Benchmark for K4ZnP2 (R-3m)

Lattice constant a. Measurements give 5.664 Å (diffraction). Calculations give 5.674 Å with GGA-PBE, 5.58 Å with GGA-PBEsol and 5.631 Å with r²SCAN.

Lattice constant c. Experiment gives 26.101 Å (single crystal, single-crystal X-ray diffraction). Calculations give 26.3 Å with GGA-PBE, 25.93 Å with GGA-PBEsol and 26.1 Å with r²SCAN.

Volume. Experiment gives 34.53 Å³/atom (diffraction). Calculations give 32.12 Å³/atom with HSE06+D3, 33.16 Å³/atom with PET-OMAD-S (machine-learned potential), 34.13 Å³/atom with revTPSS, 33.8 Å³/atom with CHGNet 0.3.0 (machine-learned potential), 35.55 Å³/atom with revPBE, 34.95 Å³/atom with PET-OMat-S (machine-learned potential), 34.94 Å³/atom with SevenNet-l3i5 (machine-learned potential), 34.92 Å³/atom with GGA-PBE, 34.14 Å³/atom with r²SCAN, 31.48 Å³/atom with LDA, 33.3 Å³/atom with GGA-PBEsol, 33.87 Å³/atom with PBE+D3, 33.77 Å³/atom with SCAN and 34.21 Å³/atom with rev-vdW-DF2.